In the lab, CaMgZnN2 (alloy, P-3m1) shows a band gap of 2.45 eV (300 K, band-to-band photoluminescence peak). When CaMgZnN₂ (P3m1, no. 156) is calculated with evGW0, the computed band gap E_g is 2.73 eV.

When ScMgSi (Cmcm) is calculated with r2SCAN, the E_form is -0.46 eV/atom.

We ran r²SCAN linear response on Ni₁₁Fe₄S₁₆ (P3̄m1, no. 164) (transition: Curie) and found that its mean-field T_C from linear-response exchange parameters is 863 K.

When TaIr₂Ge₂ (Pnnm, no. 58) is calculated with r2SCAN, the E_form is -0.50 eV/atom.

When K₂NaGaP₂ (Ibam, no. 72) is calculated with HSE06, the computed lowest direct bandgap is 2.20 eV.

As measured, CaMn2P2 (P-3m1) has an ordered moment of 4.2 μB (for Mn, give or take 0.5, at a low temperature, by neutron diffraction, on a single crystal). We ran r2SCAN on CaMn₂P₂ (P3̄m1, no. 164) and found that its largest site-resolved magnetic moment is 3.84 Bohr magnetons, its magnetization is 0.00 T and its energy by which FM order is favored over the best competing order is -404.7 meV per magnetic atom.

When WReNi₂ (Pmmn, no. 59) is calculated with r2SCAN, the computed band gap E_g is 0.00 eV.

When CuCo₂O₃ (P3̄m1, no. 164) is calculated with r²SCAN+U, the ρ is 6.42 g/cc, the E_compound − E_competing phases is 111 meV per atom and the total DOS at the Fermi energy is 0.09 per eV per atom.